Relaxed structures from a DFT study of Pd on Y's site in YOF (R-3m)

They can include metastable forms and reference structures, such as a clean host or a free molecule. Learned potentials proposed many of the starting structures, and made any amorphous part.

A periodic cell (F44O44PdY43, charge +2, atomic moments summing to 0.9 μB), relaxed in r2SCAN:
132
Lattice="-1.8981 -1.0959 12.5995 -11.3886 2.1917 -6.2998 3.7962 -10.9587 -6.2998" pbc="T T T"
O -7.614 -8.708 -10.241
O -7.595 -4.343 -8.632
O -5.863 -7.939 -8.539
Pd -7.617 -8.694 -8.297
Y -3.715 -8.858 -7.991
Y -5.72 -5.409 -7.993
F -3.908 -6.652 -7.139
F -1.877 -9.897 -6.996
F -7.577 -6.395 -7
F -9.47 -3.261 -7
F -7.573 -8.782 -6.127
F -1.948 -5.527 -5.675
F 0.001 -8.778 -5.635
F -3.696 -8.708 -5.597
F -5.626 -5.461 -5.62
F -9.526 -5.44 -5.623
F -7.626 -2.149 -5.584
F -9.534 1.135 -5.593
Y 1.844 -9.825 -4.661
Y -5.669 -9.867 -4.638
Y -1.894 -9.861 -4.552
Y -7.57 -6.559 -4.64
Y -3.785 -6.582 -4.573
Y -0.004 -6.576 -4.57
Y -5.672 -3.288 -4.564
Y -7.569 -0.008 -4.571
Y -9.475 -3.281 -4.541
O -5.722 -7.697 -4.085
O -1.86 -7.667 -3.991
O 1.894 -7.718 -3.982
O -7.578 -4.392 -4.035
O -3.773 -4.388 -4.002
O -5.663 -1.104 -4.029
O -9.555 -1.061 -3.94
O -5.685 -9.855 -2.323
O -1.909 -9.88 -2.288
O -7.566 -6.576 -2.323
O -3.795 -6.593 -2.328
O 0.025 -6.56 -2.282
O -9.437 -3.292 -2.271
O -5.673 -3.299 -2.295
O -1.879 -3.278 -2.308
O -7.509 -0.049 -2.348
O -3.762 -0.001 -2.313
O 2.038 -9.991 -2.243
O -11.295 0.376 -2.239
Y -9.458 -7.669 -1.796
Y -5.681 -7.675 -1.78
Y -0.002 -4.376 -1.762
Y -1.873 -1.092 -1.782
Y -1.883 -7.673 -1.739
Y 1.921 -7.595 -1.702
Y -7.561 -4.411 -1.742
Y -3.774 -4.392 -1.741
Y -9.367 -1.102 -1.681
Y -5.628 -1.123 -1.746
F 0.078 -8.807 -0.789
F -7.577 -8.772 -0.704
F -3.788 -8.755 -0.681
F -9.486 -5.518 -0.689
F -5.649 -5.478 -0.673
F -1.901 -5.48 -0.693
F -7.543 -2.189 -0.664
F -3.749 -2.191 -0.681
F 0.02 -2.177 -0.686
F -9.167 0.918 -0.594
F -0.033 -10.911 0.689
F -9.47 -7.729 0.681
F -5.707 -7.675 0.667
F -1.84 -7.676 0.67
F -7.595 -4.45 0.702
F -3.736 -4.351 0.738
F 0.008 -4.361 0.674
F -9.507 -1.191 0.695
F -5.632 -1.089 0.714
F -1.841 -1.061 0.696
Y -7.528 -8.755 1.64
Y 0.017 -2.217 1.646
Y -3.778 -8.769 1.731
Y 0.02 -8.763 1.71
Y -9.481 -5.482 1.726
Y -5.677 -5.485 1.74
Y -11.385 -2.189 1.714
Y -7.59 -2.2 1.733
Y -3.797 -2.189 1.734
Y -1.878 -5.478 1.751
O 1.966 -9.88 2.208
O -11.376 0.058 2.215
O -1.895 -9.853 2.276
O -5.718 -9.829 2.337
O -3.786 -6.587 2.276
O 0.013 -6.55 2.301
O -9.486 -3.302 2.287
O -5.702 -3.304 2.268
O -7.59 0 2.261
O -3.746 0.037 2.335
O -7.58 -6.666 2.36
O -1.799 -3.241 2.374
O -3.768 -8.789 4.016
O 0.04 -8.77 3.958
O -5.703 -5.473 4.015
O -1.92 -5.488 4.017
O -11.4 -2.159 3.954
O -7.601 -2.178 4.006
O -3.85 -2.22 3.962
Y -1.866 -9.859 4.532
Y -9.503 -3.251 4.545
Y -11.382 0.027 4.497
Y -3.8 -6.602 4.552
Y 0.019 -6.572 4.551
Y -5.723 -3.294 4.553
Y -1.986 -3.301 4.614
Y -3.845 -0.06 4.603
Y -7.612 0.013 4.553
F 0.01 -4.231 5.43
F 0.017 -10.946 5.603
F -1.855 -7.682 5.607
F -7.639 -4.387 5.602
F -3.791 -4.377 5.599
F -2.114 -1.239 5.646
F -9.531 -1.072 5.609
F -5.696 -1.101 5.614
F 0.026 -6.53 6.955
F -1.865 -3.365 6.986
F -5.697 -3.312 6.957
F -7.624 0.006 6.993
Y -3.795 -4.392 8.02
Y -5.684 -1.096 8.018
Y -1.897 -1.098 7.95
O -3.776 -2.196 8.54
O -1.908 -5.509 8.568
O -1.891 -1.088 10.268

A periodic cell (F22O22PdY21, charge +3), relaxed in r2SCAN with forces of up to 0.16 eV/Å left:
66
Lattice="7.5924 -6.5752 0 -7.5924 -2.1917 6.2998 -1.8981 -7.6711 -6.2998" pbc="T T T"
F -0.043 -8.764 -5.6
Y 3.736 -13.105 -4.712
Y -1.888 -9.877 -4.675
Y 1.872 -9.857 -4.537
O -1.912 -7.611 -4.002
O 1.827 -7.604 -3.959
O 1.992 -14.152 -3.917
O 3.798 -11.073 -3.942
O -0.073 -10.898 -3.87
O 5.706 -9.746 -2.383
O -0.002 -13.184 -2.271
O 1.999 -9.851 -2.33
O -1.881 -9.472 -2.261
O -0.258 -6.791 -2.25
O -3.515 -6.756 -2.233
Pd -1.891 -7.642 -2.057
Y -3.928 -10.997 -1.672
Y 0.163 -10.998 -1.653
Y 3.89 -10.854 -1.699
Y -5.74 -7.757 -1.686
Y 1.987 -7.72 -1.678
Y -0.013 -4.267 -1.702
F -1.915 -11.828 -0.877
F 1.756 -5.533 -0.88
F 2.068 -12.095 -0.848
F -5.729 -12.014 -0.678
F -7.573 -8.794 -0.688
F 3.832 -8.757 -0.687
F -0.006 -2.173 -0.72
F -4.078 -8.964 -0.589
F 0.325 -8.964 -0.574
F -1.854 -5.164 -0.637
F -1.877 -7.674 0.029
F -1.879 -14.168 0.592
F 0.039 -11.21 0.676
F -5.761 -7.583 0.678
F 5.736 -7.636 0.662
F 2.037 -7.537 0.731
F 3.675 -4.364 0.663
F -3.801 -4.321 0.745
F 0.112 -4.313 0.7
F -3.82 -11.09 0.79
Y -7.551 -8.725 1.608
Y -1.887 -12.046 1.716
Y -3.812 -8.773 1.684
Y 0.025 -8.726 1.665
Y 3.812 -8.736 1.734
Y -5.665 -5.475 1.743
Y -1.902 -5.42 1.701
Y 1.888 -5.452 1.785
O -1.871 -9.777 2.163
O 1.866 -9.836 2.229
O -3.738 -6.61 2.214
O -0.051 -6.551 2.215
O -7.595 -6.688 2.405
O -1.799 -3.229 2.367
O -3.855 -2.208 3.936
O -3.786 -8.778 3.984
O -0.002 -8.708 3.984
O -1.953 -5.466 3.997
O -5.683 -5.444 3.966
Y -1.878 -9.78 4.483
Y -3.824 -6.582 4.508
Y -0.046 -6.534 4.508
Y -5.727 -3.266 4.502
F -1.939 -7.623 5.606

A periodic cell (F22O22PdY21, charge -3), relaxed in r2SCAN:
66
Lattice="7.5924 -6.5752 0 -7.5924 -2.1917 6.2998 -1.8981 -7.6711 -6.2998" pbc="T T T"
F 0.167 -8.882 -5.668
O -1.886 -7.695 -4.786
Y 3.83 -13.178 -4.496
Y -1.883 -9.864 -4.527
Y 1.942 -9.882 -4.544
O 0.059 -10.973 -3.994
O 3.839 -10.96 -3.982
O 1.938 -7.7 -4.009
Pd -1.872 -7.653 -2.584
O -1.893 -10.049 -2.322
O -5.735 -9.897 -2.291
O 1.926 -9.889 -2.305
O 5.69 -9.824 -2.268
O -3.975 -6.491 -2.267
O 0.2 -6.468 -2.272
O 0.012 -13.151 -2.239
Y 3.818 -10.997 -1.705
Y -3.773 -10.928 -1.734
Y -0.007 -10.918 -1.715
Y -5.66 -7.686 -1.692
Y 1.872 -7.698 -1.721
Y 5.684 -7.661 -1.693
Y -0.031 -4.413 -1.685
F -5.618 -12.106 -0.701
F -1.903 -12.032 -0.671
F -7.591 -8.786 -0.654
F 3.73 -8.814 -0.679
F -0.021 -2.18 -0.653
F 1.848 -12.02 -0.591
F -3.98 -8.876 -0.567
F 0.171 -8.866 -0.574
F 1.962 -5.434 -0.592
F -1.897 -5.275 -0.555
F 5.517 -7.745 0.642
F -1.87 -14.091 0.657
F -3.765 -11.006 0.725
F -0.048 -10.982 0.749
F 1.92 -7.636 0.73
F 0.054 -4.369 0.749
F 3.852 -4.396 0.733
F -5.74 -7.632 0.753
F -3.864 -4.391 0.752
F -1.91 -7.653 0.869
Y -3.786 -8.753 1.733
Y -0.043 -8.739 1.723
Y -1.899 -5.5 1.736
Y -1.899 -12.047 1.769
Y -7.602 -8.779 1.797
Y 3.763 -8.785 1.755
Y -5.734 -5.472 1.783
Y 1.927 -5.475 1.786
O -1.913 -9.854 2.33
O 1.84 -9.859 2.318
O -3.834 -6.559 2.342
O 0.034 -6.557 2.327
O 3.781 -6.61 2.328
O -7.613 -6.544 2.342
O -1.94 -3.3 2.284
O -3.796 -8.764 4.046
O -0.017 -8.752 4.033
O -1.879 -5.498 4.013
O -5.704 -5.468 4.063
Y -3.795 -6.574 4.593
Y 0.011 -6.559 4.61
Y -5.721 -3.282 4.604
F -1.897 -7.656 5.638

A periodic cell (F22O22PdY21, charge -3), relaxed in r2SCAN with forces of up to 0.11 eV/Å left:
66
Lattice="7.5924 -6.5752 0 -7.5924 -2.1917 6.2998 -1.8981 -7.6711 -6.2998" pbc="T T T"
F 0.17 -8.883 -5.676
O -1.88 -7.713 -4.773
Y 1.944 -9.875 -4.553
Y 3.835 -13.176 -4.506
Y -1.879 -9.87 -4.535
O 0.061 -10.968 -3.999
O 3.836 -10.956 -3.991
O 1.935 -7.69 -4.015
Pd -1.89 -7.479 -2.556
O -1.89 -10.024 -2.343
O -5.735 -9.892 -2.3
O 1.923 -9.879 -2.316
O 5.689 -9.817 -2.278
O -3.983 -6.488 -2.26
O 0.206 -6.465 -2.269
O 0.008 -13.142 -2.242
Y 3.817 -10.993 -1.716
Y -3.765 -10.913 -1.742
Y -0.009 -10.907 -1.719
Y -5.67 -7.684 -1.697
Y 1.88 -7.692 -1.724
Y 5.687 -7.656 -1.698
Y -0.035 -4.408 -1.697
F -5.616 -12.096 -0.713
F -1.91 -12.02 -0.679
F -7.589 -8.783 -0.656
F 3.733 -8.811 -0.686
F -0.025 -2.175 -0.663
F 1.849 -12.001 -0.595
F -3.987 -8.874 -0.574
F 0.178 -8.862 -0.579
F 1.967 -5.432 -0.598
F -1.902 -5.246 -0.545
F -1.869 -14.091 0.649
F 5.51 -7.727 0.638
F -3.765 -10.998 0.723
F -0.054 -10.98 0.742
F -5.741 -7.621 0.748
F 1.924 -7.631 0.726
F 0.06 -4.364 0.743
F 3.852 -4.387 0.724
F -3.867 -4.381 0.759
F -1.911 -7.644 0.862
Y 3.761 -8.779 1.75
Y -3.785 -8.745 1.727
Y -0.046 -8.731 1.718
Y -1.903 -5.493 1.734
Y -1.899 -12.043 1.764
Y -7.608 -8.769 1.791
Y -5.734 -5.464 1.775
Y 1.932 -5.47 1.781
O 1.834 -9.852 2.313
O -1.913 -9.847 2.324
O -3.834 -6.553 2.338
O 3.782 -6.602 2.327
O -7.611 -6.538 2.334
O 0.035 -6.548 2.32
O -1.936 -3.292 2.277
O -3.793 -8.757 4.039
O -0.017 -8.744 4.028
O -1.877 -5.489 4.008
O -5.704 -5.461 4.058
Y -3.795 -6.564 4.589
Y 0.01 -6.553 4.603
Y -5.72 -3.277 4.598
F -1.893 -7.649 5.634

A periodic cell (F22O22PdY21, atomic moments summing to 0.9 μB), relaxed in r2SCAN with forces of up to 0.12 eV/Å left:
66
Lattice="7.5924 -6.5752 0 -7.5924 -2.1917 6.2998 -1.8981 -7.6711 -6.2998" pbc="T T T"
F -0.066 -8.761 -5.55
Y 3.807 -13.166 -4.543
Y -1.864 -9.948 -4.493
Y 1.931 -9.885 -4.537
O 0.078 -10.982 -3.967
O 3.822 -11.02 -3.984
O 1.895 -7.664 -3.979
O 1.969 -14.244 -3.938
O -1.879 -7.71 -3.833
O 0.008 -13.201 -2.278
O -1.869 -10.025 -2.272
O -5.701 -9.908 -2.306
O 1.975 -9.867 -2.289
O 5.708 -9.801 -2.348
O -3.665 -6.606 -2.206
O -0.07 -6.618 -2.212
Pd -1.877 -7.618 -1.885
Y -3.781 -10.989 -1.714
Y 0.045 -10.982 -1.702
Y 3.86 -10.944 -1.702
Y -5.661 -7.73 -1.687
Y 1.919 -7.71 -1.693
Y 5.72 -7.654 -1.743
Y -0.003 -4.366 -1.699
F 1.953 -12.099 -0.73
F -7.541 -8.799 -0.653
F 1.887 -5.498 -0.727
F 0.011 -2.237 -0.68
F -5.711 -12.064 -0.634
F -1.894 -12.148 -0.629
F -3.957 -8.903 -0.61
F 0.216 -8.903 -0.599
F 3.855 -8.77 -0.642
F -1.858 -5.1 -0.554
F -1.876 -7.576 0.303
F -1.866 -14.368 0.732
F 0.025 -11.072 0.715
F -3.775 -11.032 0.747
F -5.721 -7.649 0.732
F 1.99 -7.627 0.727
F 5.799 -7.648 0.735
F -3.868 -4.387 0.736
F 3.81 -4.434 0.693
F 0.123 -4.383 0.771
Y -1.875 -12.067 1.735
Y -3.789 -8.785 1.704
Y 0.028 -8.772 1.693
Y -1.886 -5.501 1.704
Y -7.562 -8.774 1.764
Y 3.818 -8.788 1.758
Y -5.68 -5.495 1.754
Y 1.936 -5.501 1.773
O -1.871 -9.806 2.234
O 1.884 -9.862 2.297
O -3.749 -6.621 2.272
O -0.014 -6.612 2.277
O -1.894 -3.32 2.286
O -7.584 -6.624 2.35
O -3.778 -8.796 4.014
O 0.018 -8.778 4.026
O -5.659 -5.489 3.999
O -1.894 -5.504 4.019
Y -3.779 -6.604 4.564
Y 0.004 -6.597 4.565
Y -5.693 -3.305 4.575
F -1.891 -7.678 5.635

A periodic cell (F22O22PdY21, atomic moments summing to 0.9 μB), relaxed in r2SCAN with forces of up to 0.14 eV/Å left:
66
Lattice="7.5924 -6.5752 0 -7.5924 -2.1917 6.2998 -1.8981 -7.6711 -6.2998" pbc="T T T"
F -0.061 -8.741 -5.603
Y 3.767 -13.144 -4.599
Y -1.874 -9.87 -4.57
Y 1.933 -9.864 -4.593
O 3.821 -11.022 -4.013
O 0.012 -10.936 -3.996
O -1.875 -7.589 -3.935
O 1.977 -9.868 -2.358
O 5.709 -9.816 -2.375
O 0 -13.161 -2.324
O -1.892 -9.745 -2.296
O -3.783 -6.673 -2.269
O 0.062 -6.655 -2.284
Pd -1.879 -7.545 -1.989
Y 3.846 -10.965 -1.755
Y -3.798 -10.932 -1.756
Y 1.953 -7.701 -1.756
Y 5.718 -7.649 -1.798
Y 0.038 -10.924 -1.744
Y -5.7 -7.713 -1.743
Y 0.015 -4.381 -1.747
F -1.889 -12.01 -0.781
F 1.931 -12.038 -0.765
F -5.706 -12.014 -0.695
F -7.556 -8.791 -0.705
F 3.861 -8.771 -0.696
F 1.912 -5.454 -0.741
F -1.859 -5.247 -0.675
F 0.011 -2.211 -0.729
F -4.06 -8.941 -0.607
F 0.282 -8.932 -0.613
F -1.891 -7.642 0.301
F -1.855 -14.25 0.634
F -3.745 -11.066 0.7
F 0.003 -11.085 0.678
F -5.735 -7.596 0.679
F 1.978 -7.602 0.671
F 5.788 -7.627 0.685
F -3.823 -4.373 0.681
F 3.793 -4.371 0.662
F 0.076 -4.348 0.696
Y -3.76 -8.765 1.646
Y 0.014 -8.748 1.639
Y -1.872 -12.072 1.699
Y -7.513 -8.751 1.713
Y 3.802 -8.766 1.691
Y -5.684 -5.476 1.706
Y -1.885 -5.471 1.662
Y 1.907 -5.47 1.718
O -5.65 -9.856 2.23
O -1.865 -9.813 2.204
O 1.878 -9.848 2.232
O -3.747 -6.594 2.225
O -0.022 -6.581 2.224
O -7.577 -6.614 2.322
O 3.818 -6.56 2.275
O -1.861 -3.28 2.26
O -3.818 -2.219 3.916
O -3.762 -8.764 3.97
O 0.009 -8.746 3.975
O -5.662 -5.469 3.955
O -1.9 -5.469 3.969
Y -3.777 -6.577 4.512
Y -0.002 -6.559 4.523
Y -5.701 -3.282 4.515
F -1.898 -7.651 5.602

A periodic cell (F44O44PdY43, charge +2, atomic moments summing to 0.9 μB), relaxed in r2SCAN:
132
Lattice="-1.8981 -1.0959 12.5995 -11.3886 2.1917 -6.2998 3.7962 -10.9587 -6.2998" pbc="T T T"
O -7.596 -8.649 -10.22
O -7.602 -4.361 -8.61
O -5.797 -7.91 -8.538
Pd -7.597 -8.63 -8.271
Y -3.722 -8.855 -7.991
Y -5.712 -5.429 -8.01
F -3.882 -6.632 -7.097
F -7.594 -6.536 -7.125
F -1.878 -9.899 -6.992
F -9.492 -3.277 -6.998
F -7.59 -8.797 -6.072
F -1.935 -5.521 -5.664
F -0.006 -8.777 -5.63
F -3.716 -8.724 -5.602
F -9.488 -5.467 -5.644
F -5.693 -5.488 -5.647
F -7.644 -2.153 -5.583
F -9.553 1.14 -5.586
Y 1.832 -9.835 -4.656
Y -1.91 -9.869 -4.553
Y -7.583 -6.573 -4.631
Y -3.796 -6.591 -4.582
Y -0.017 -6.58 -4.57
Y -5.687 -3.293 -4.568
Y -7.577 -0.004 -4.568
Y -9.483 -3.278 -4.541
O -5.728 -7.703 -4.082
O -1.877 -7.673 -3.997
O 1.888 -7.727 -3.979
O -7.59 -4.396 -4.033
O -3.797 -4.402 -4.019
O -5.677 -1.111 -4.031
O -9.574 -1.05 -3.925
O -5.697 -9.861 -2.321
O -1.923 -9.886 -2.285
O -7.577 -6.584 -2.334
O -3.803 -6.596 -2.328
O 0.01 -6.572 -2.284
O -9.447 -3.292 -2.273
O -5.68 -3.302 -2.295
O -1.897 -3.289 -2.312
O -7.516 -0.045 -2.343
O -3.772 -0.006 -2.316
O -11.381 0.45 -2.253
O 1.994 -10.07 -2.244
Y -9.471 -7.675 -1.789
Y -5.688 -7.681 -1.782
Y -0.015 -4.384 -1.755
Y -1.883 -1.099 -1.783
Y -1.897 -7.682 -1.74
Y 1.9 -7.608 -1.712
Y -7.571 -4.415 -1.746
Y -3.786 -4.4 -1.747
Y -9.376 -1.102 -1.678
Y -5.637 -1.125 -1.745
F 0.071 -8.813 -0.787
F -7.579 -8.77 -0.703
F -3.8 -8.76 -0.682
F -9.492 -5.519 -0.689
F -5.665 -5.483 -0.68
F -1.905 -5.484 -0.689
F -7.559 -2.189 -0.672
F -3.751 -2.189 -0.678
F 0.002 -2.18 -0.684
F -9.2 0.913 -0.6
F -0.058 -10.91 0.695
F -9.48 -7.729 0.672
F -5.705 -7.67 0.667
F -1.847 -7.682 0.668
F -7.606 -4.442 0.695
F -3.748 -4.356 0.73
F 0.004 -4.351 0.683
F -9.522 -1.205 0.699
F -5.651 -1.099 0.71
F -1.838 -1.053 0.712
Y -7.521 -8.748 1.647
Y -3.78 -8.77 1.729
Y 0.011 -8.772 1.71
Y -9.487 -5.49 1.73
Y -5.68 -5.484 1.732
Y -1.881 -5.478 1.75
Y -11.397 -2.199 1.728
Y -7.604 -2.208 1.736
Y -3.81 -2.194 1.731
Y 0.001 -2.198 1.658
Y -9.481 1.084 1.665
O 1.949 -9.887 2.214
O -11.388 0.044 2.227
O -1.902 -9.856 2.282
O -5.71 -9.836 2.324
O -7.588 -6.651 2.343
O -3.787 -6.586 2.275
O 0.017 -6.557 2.289
O -9.498 -3.318 2.297
O -5.714 -3.309 2.267
O -7.606 -0.009 2.261
O -3.769 0.03 2.327
O -1.812 -3.244 2.37
O -3.776 -8.788 4.016
O 0.031 -8.77 3.961
O -5.708 -5.484 4.007
O -1.918 -5.491 4.016
O -11.409 -2.168 3.966
O -7.615 -2.187 4.008
O -3.867 -2.227 3.955
Y -1.875 -9.863 4.536
Y 0.014 -6.574 4.548
Y -11.393 0.021 4.506
Y -3.8 -6.604 4.552
Y -9.513 -3.264 4.552
Y -5.736 -3.303 4.553
Y -2.001 -3.295 4.613
Y -3.863 -0.079 4.607
Y -7.625 0.006 4.553
F 0.003 -4.199 5.401
F 0 -10.953 5.604
F -1.861 -7.687 5.606
F -7.638 -4.395 5.605
F -3.803 -4.381 5.595
F -9.542 -1.075 5.618
F -5.711 -1.116 5.614
F -2.17 -1.271 5.688
F 0.016 -6.523 6.946
F -1.869 -3.395 6.992
F -5.703 -3.318 6.961
F -7.623 0.001 6.99
Y -3.804 -4.402 8.019
Y -5.693 -1.103 8.018
Y -1.904 -1.105 7.959
O -3.784 -2.203 8.545
O -1.915 -5.519 8.582
O -1.901 -1.092 10.278

A periodic cell (F44O44PdY43, charge +2, atomic moments summing to 0.9 μB), relaxed in r2SCAN:
132
Lattice="-1.8981 -1.0959 12.5995 -11.3886 2.1917 -6.2998 3.7962 -10.9587 -6.2998" pbc="T T T"
O -7.593 -8.661 -10.231
O -7.6 -4.352 -8.62
O -5.809 -7.897 -8.539
Pd -7.595 -8.642 -8.284
Y -3.722 -8.848 -7.995
Y -5.715 -5.421 -8.008
F -3.884 -6.629 -7.104
F -7.596 -6.483 -7.079
F -1.878 -9.892 -6.996
F -9.485 -3.27 -7.004
F -7.591 -8.79 -6.097
F -1.936 -5.516 -5.668
F -0.002 -8.773 -5.634
F -3.715 -8.718 -5.605
F -9.507 -5.451 -5.636
F -5.673 -5.474 -5.641
F -7.644 -2.145 -5.585
F -9.548 1.142 -5.594
Y 1.835 -9.831 -4.662
Y -5.681 -9.868 -4.64
Y -1.907 -9.863 -4.556
Y -7.582 -6.563 -4.64
Y -3.794 -6.583 -4.586
Y -0.015 -6.576 -4.571
Y -5.684 -3.287 -4.57
Y -7.576 0.001 -4.571
Y -9.483 -3.273 -4.543
O -5.729 -7.697 -4.088
O -1.874 -7.667 -4
O 1.889 -7.726 -3.977
O -7.588 -4.39 -4.038
O -3.791 -4.393 -4.017
O -5.676 -1.103 -4.033
O -9.573 -1.044 -3.928
O -5.696 -9.855 -2.326
O -1.921 -9.88 -2.288
O -7.575 -6.577 -2.334
O -3.801 -6.591 -2.332
O 0.012 -6.565 -2.285
O -9.445 -3.287 -2.275
O -5.679 -3.296 -2.298
O -1.893 -3.282 -2.314
O -7.516 -0.04 -2.345
O -3.771 0 -2.318
O -11.383 0.434 -2.251
O 2.012 -10.067 -2.244
Y -9.467 -7.668 -1.794
Y -5.687 -7.674 -1.787
Y -0.013 -4.377 -1.76
Y -1.882 -1.093 -1.787
Y -1.895 -7.675 -1.744
Y 1.906 -7.598 -1.709
Y -7.569 -4.409 -1.748
Y -3.784 -4.394 -1.749
Y -9.375 -1.099 -1.681
Y -5.637 -1.12 -1.749
F 0.08 -8.811 -0.798
F -7.579 -8.765 -0.706
F -3.799 -8.754 -0.685
F -9.491 -5.514 -0.692
F -5.662 -5.477 -0.682
F -1.905 -5.478 -0.692
F -7.556 -2.183 -0.674
F -3.751 -2.185 -0.682
F 0.004 -2.175 -0.688
F -9.202 0.923 -0.608
F -0.058 -10.901 0.693
F -9.48 -7.724 0.671
F -5.704 -7.666 0.663
F -1.843 -7.68 0.663
F -7.604 -4.438 0.692
F -3.748 -4.351 0.728
F 0.007 -4.35 0.677
F -9.518 -1.195 0.695
F -5.648 -1.092 0.707
F -1.84 -1.05 0.705
Y -7.521 -8.743 1.641
Y -3.78 -8.765 1.726
Y 0.012 -8.765 1.709
Y -9.485 -5.484 1.726
Y -5.681 -5.479 1.73
Y -1.882 -5.474 1.747
Y -11.396 -2.192 1.722
Y -7.601 -2.201 1.732
Y -3.809 -2.189 1.728
Y 0.002 -2.199 1.651
O 1.952 -9.881 2.209
O -11.386 0.053 2.22
O -5.714 -9.83 2.322
O -1.904 -9.85 2.28
O -7.587 -6.648 2.342
O -3.787 -6.582 2.272
O 0.013 -6.549 2.292
O -9.497 -3.309 2.291
O -5.713 -3.303 2.264
O -7.603 -0.002 2.257
O -3.764 0.037 2.327
O -1.811 -3.241 2.365
O -3.865 -2.222 3.95
O -3.777 -8.783 4.012
O 0.032 -8.765 3.958
O -5.708 -5.477 4.006
O -1.921 -5.485 4.015
O -11.407 -2.16 3.96
O -7.612 -2.18 4.003
Y -1.874 -9.857 4.532
Y -3.801 -6.598 4.549
Y 0.013 -6.568 4.547
Y -9.511 -3.256 4.547
Y -11.391 0.028 4.501
Y -7.623 0.013 4.549
Y -5.734 -3.297 4.55
Y -2 -3.291 4.61
Y -3.861 -0.073 4.604
F 0.004 -4.202 5.406
F 0.004 -10.948 5.6
F -1.861 -7.683 5.603
F -7.641 -4.387 5.602
F -3.804 -4.374 5.594
F -9.538 -1.069 5.612
F -5.708 -1.11 5.611
F -2.174 -1.266 5.684
F 0.017 -6.524 6.948
F -1.869 -3.387 6.989
F -5.704 -3.311 6.958
F -7.623 0.007 6.987
Y -3.802 -4.395 8.016
Y -5.692 -1.096 8.015
Y -1.904 -1.098 7.954
O -3.784 -2.196 8.541
O -1.913 -5.513 8.577
O -1.899 -1.087 10.273

A periodic cell (F22O22PdY21, charge +2, atomic moments summing to 0.9 μB), relaxed in r2SCAN with forces of up to 0.19 eV/Å left:
66
Lattice="7.5924 -6.5752 0 -7.5924 -2.1917 6.2998 -1.8981 -7.6711 -6.2998" pbc="T T T"
F -0.07 -8.764 -5.58
Y 3.784 -13.159 -4.614
Y -1.913 -9.935 -4.597
Y 1.874 -9.879 -4.503
O 1.976 -14.203 -3.916
O 3.781 -11.089 -3.905
O -0.047 -10.93 -3.882
O -1.811 -7.719 -3.86
O 1.832 -7.636 -3.945
O 5.691 -9.783 -2.354
O -0.004 -13.197 -2.265
O 1.963 -9.86 -2.25
O -2.044 -9.675 -2.202
O -3.418 -6.815 -2.197
O -0.225 -6.583 -2.194
Pd -1.778 -7.753 -1.917
Y 5.695 -7.622 -1.77
Y -3.904 -11 -1.659
Y 0.085 -11.005 -1.674
Y 3.88 -10.902 -1.663
Y -5.716 -7.774 -1.674
Y 1.94 -7.693 -1.686
Y -0.039 -4.305 -1.684
F 2.044 -12.14 -0.836
F 0.027 -8.813 -0.765
F -1.902 -11.98 -0.733
F -7.579 -8.79 -0.669
F 3.85 -8.753 -0.651
F 1.83 -5.518 -0.742
F -0.04 -2.188 -0.677
F -5.754 -12.045 -0.632
F -4.086 -8.967 -0.555
F -1.886 -5.153 -0.572
F -1.928 -7.654 0.314
F -1.896 -14.292 0.69
F 0.067 -11.042 0.672
F -5.757 -7.602 0.719
F 1.948 -7.649 0.71
F 5.766 -7.647 0.734
F -3.868 -4.364 0.745
F 0.108 -4.357 0.726
F 3.735 -4.392 0.713
F -3.825 -11.1 0.792
Y -1.902 -12.061 1.738
Y -3.801 -8.767 1.709
Y -0.006 -8.761 1.681
Y -7.549 -8.726 1.688
Y -1.912 -5.492 1.715
Y 3.796 -8.783 1.762
Y -5.681 -5.479 1.773
Y 1.894 -5.487 1.779
O -1.892 -9.82 2.212
O 1.857 -9.848 2.286
O -3.769 -6.608 2.278
O -0.038 -6.585 2.255
O -1.859 -3.302 2.338
O -7.603 -6.618 2.36
O -3.802 -8.786 4.007
O -0.02 -8.743 3.996
O -5.702 -5.474 4.012
O -1.935 -5.492 4.035
O -3.85 -2.239 3.971
Y -0.036 -6.571 4.543
Y -3.819 -6.589 4.568
Y -5.74 -3.291 4.551
F -1.933 -7.664 5.646
